Calculated properties

tetragonal CoFe, pressurized to 7.5 GPa | DFT (PBE) | net spin moment: 2.22 μ_B/atom; vs experiment: Fe0.5Co0.5 (Pm-3m) at ambient pressure: saturation moment per atom 2.42 μB (magnetization)
WTiS3Se [P3m1], on the lattice of WZrS3Se | DFT (PBE) | density of states N(E) averaged over approximately EF ± 0.2 eV: 0.345 states/eV per atom
wurtzite AlN | HSE06@PBE | calculated Eg (direct): 5.726 eV; vs experiment: band gap 6.28 eV (hexagonal, 0 K)
ZnAuAg2 [Pmm2] | PET-OMat-S (machine-learned potential) | isotropic shear modulus μ (Hill approximation): 22.43 GPa | Young's modulus E in the Hill approximation: 62.58 GPa | ν (Hill average): 0.395 | longitudinal wave speed cL in a polycrystal: 3.340 km s⁻¹ | polycrystalline transverse sound velocity: 1.391 km s⁻¹ | Debye temperature from elastic wave velocities: 181.8 K
Ba2HgCuO4 [P4/mmm], (100) biaxial strain, ε = +2.4% | PET-OMat-S (machine-learned potential) | elastic strain energy: 8.016 meV/atom | average in-plane stress (tensile positive): 2.794 GPa
Sb2Te3 [R-3m] | vdW-DF-cx | atomic volume: 32.7 A^3/atom; vs experiment: volume 31.24 Å³/atom (diffraction)
RuCo3Si8 [R-3m] | SevenNet-0 (machine-learned potential) | isotropic shear modulus μ (Hill approximation): 13.00 GPa | Young's modulus E in the Hill approximation: 37.98 GPa | second-order elastic constant C11: 172.5 GPa | second-order elastic constant C12: 144.8 GPa | second-order elastic constant C13: 156.2 GPa | second-order elastic constant C33: 221.7 GPa
Ga3AlP3As [Cm], (010) biaxial strain, ε = -1.5% | DFT (PBEsol) | lattice parameter a: 12.70 Å | b lattice parameter: 3.924 Å | cell length c: 6.636 Å | ρ: 4.120 g/cc | mean nearest-neighbour (NN) spacing: 2.343 Å | shortest Al–X distance (X in the first shell): 2.350 Å
Ba2FeNbO6 [P4/mmm], P4/mmm order with 33% unlike pairs | TPSS | net spin moment: 0.41 μ_B/atom
RuFeS4 [P2/m] | SevenNet-l3i5 (machine-learned potential) | lowest q = 0 optical phonon frequency ν_opt (minus sign if imaginary): 134.2 1/cm
wurtzite BP, (0001) biaxial strain, ε = +1% | DFT (PBE) (remark: doubtful) | CBM effective mass: 0.32 m_0; vs experiment: unstrained BP (zincblende, F-43m): electron mass 0.67 m_e (300 K)
ZrTa3Si4C8 [I-4m2] | DFT (PBEsol) | atomic volume: 12.5 A^3/atom
InGa2N2Sb [Imm2], (001) biaxial strain, ε = -1% | DFT (PBEsol) | density of states N(E) averaged over approximately EF ± 0.2 eV: 0.175 states/eV per atom | average in-plane stress (tensile positive): -1.549 GPa
TiNbN2 [Pmm2] | MACE-MPA-0 (machine-learned potential) | atomic volume: 10.4 A^3/atom
rock-salt SnSe [Fm-3m] | PET-OMAD-S (machine-learned potential) | atomic volume: 26.3 A^3/atom; vs experiment: volume 27.27 Å³/atom (diffraction)
ordered W0.5Mo0.5S2 [Pm], (001) biaxial strain, ε = +0.75% | PBE+D3(BJ) | lowest q = 0 optical phonon frequency ν_opt (minus sign if imaginary): 146.4 1/cm | direction-averaged optical dielectric constant: 12.53 | polarization-averaged long-wavelength refractive index: 3.540
GaAlAsSb [R3m] | DFT (PBE) | atomic volume: 27.0 A^3/atom
WMoRu5Ir [Amm2], +1.2% shear deformation between [100] and [001] | PET-OMat-S (machine-learned potential) | elastic strain energy: 0.885 meV/atom | shearing stress (τ): 1.613 GPa
Ba2TiSnO6 [P4/mmm], at 6 GPa | PBE0 | calculated bandgap energy: 4.09 eV
Ga2AlP3 [P3m1], under uniaxial strain of +1.2% in the [1-100] direction | HSE06@PBE | calculated bandgap energy: 2.20 eV
fluorite-type CoSi2 [Fm-3m], +2% biaxial strain in the (001) plane, other dimensions held | PW91 | density of states N(E) averaged over approximately EF ± 0.2 eV: 0.378 states/eV per atom | Fermi velocity averaged over the Fermi surface: 6.974 10⁵ m/s | elastic strain energy: 11.75 meV/atom | average in-plane stress (tensile positive): 6.751 GPa
IrAg [P-6m2], in the CoAg lattice | DFT (PBEsol) | density of states N(E) averaged over approximately EF ± 0.2 eV: 1.211 states/eV per atom | Fermi velocity averaged over the Fermi surface: 3.180 10⁵ m/s
BaPbTi2O6 [R3m] | DFT (PBE) | atomic volume: 13.2 A^3/atom
Co2ZrSi2 [I4/mmm], (001) biaxial strain, ε = +3% | DFT (PBE) | density of states at the Fermi energy: 0.726 states/eV per atom
Nb2MnB2 [P4/mbm], antiferromagnetic order between adjacent (100) planes | DFT (PBE) (remark: doubtful: it includes the strain energy of another functional's geometry) | energy relative to the FM-initialized state: -0.76 meV per Mn atom
LaYTa2O8 [P2] | HSE06@PBE | calculated bandgap energy: 5.86 eV
wurtzite GaN [P63mc], +0.75% biaxial strain in the (0001) plane | Tersoff (force field) (remark: without LO-TO splitting) | top zone-centre optical mode: 779 1/cm; vs experiment: unstrained GaN (P63mc): highest zone-centre phonon 692 cm⁻¹ (300 K, inelastic x-ray scattering)
Hf2Zr3TaN6 [P3m1] | SCAN | atomic volume: 11.5 A^3/atom
VNbO4 [Cmmm], (010) biaxial strain, ε = +2% | DFT (PBEsol) | net spin moment: 0.31 μ_B/atom
Sr2MgWO6 [P4/mbm] | DFT (PBEsol) | ΔHf: -2.65 eV/atom
HfTiV2Si4 [Pmmm] | DFT (PBE) (remark: doubtful: it includes the strain energy of another functional's geometry) | ΔHf: -0.36 eV/atom
Ga2AlBN4 [Pm] | DFT (PBEsol) (remark: doubtful) | harmonic mean of the directional hole effective masses: 0.563 m_0